First-principles data

- C12H12As2S2 (space group P-1), at 3 GPa: r²SCAN+D3(BJ) hole mass (harmonic mean over directions) 0.962 m_e
- CaGeTe2 (space group P4/mmm): GLLB-SC hole mass (harmonic mean over directions) 0.105 m_e
- C4Cl6 (space group C2/m), at 3 GPa: r²SCAN+D3(BJ) (remark: doubtful) hole mass (harmonic mean over directions) 1.446 m_e
- zinc diphosphide (space group Pna2_1), at 5 GPa: HSE06 (remark: doubtful) hole mass (harmonic mean over directions) 0.393 m_e [measured: ZnP2 (P21/c) at ambient pressure: hole mass = 4.27 m_e (along a, exciton reflectivity and transmission spectra)]
- InGaN2 (space group Pmc21): TPSS hole mass (harmonic mean over directions) 0.129 m_e
- BaSrYSbO6 (space group I-4): HSE06 (remark: doubtful) hole mass (harmonic mean over directions) 2.398 m_e
- LiSeAsO (space group Cm): optPBE-vdW (remark: doubtful) hole mass (harmonic mean over directions) 0.178 m_e
- Al7As4Sb3 (space group R3), +1.6% uniaxial strain along [0001]: LAK hole mass (harmonic mean over directions) 0.267 m_e
- ZnAlNO (space group Pmc2_1): r2SCAN hole mass (harmonic mean over directions) 0.984 m_e
- anti-Ruddlesden–Popper Ca4As2O (space group I4/mmm), +1.5% biaxial strain in the (100) plane, other dimensions held: PBEsol hole mass (harmonic mean over directions) 0.306 m_e, energy relative to the unstrained cell 4.398 meV/atom, mean in-plane stress, positive in tension 2.166 GPa
- B2 strontia: PBEsol+D3 hole mass (harmonic mean over directions) 0.679 m_e
- CsCrTe2 (space group R3m), +1% biaxial strain in the (0001) plane, other dimensions held: PBEsol (remark: doubtful) hole mass (harmonic mean over directions) 1.940 m_e
- C10H14O4Pt (space group P-1): HSE06 (remark: doubtful) hole mass (harmonic mean over directions) 1.954 m_e
- ordered AlAs0.5Sb0.5 (space group Aem2): BEEF-vdW (remark: doubtful) hole mass (harmonic mean over directions) 0.377 m_e
- As2O3 (space group P-421c): MS2 (remark: doubtful) hole mass (harmonic mean over directions) 2.306 m_e
- Ba4SnBr10 (space group I4/m): PBEsol hole mass (harmonic mean over directions) 1.659 m_e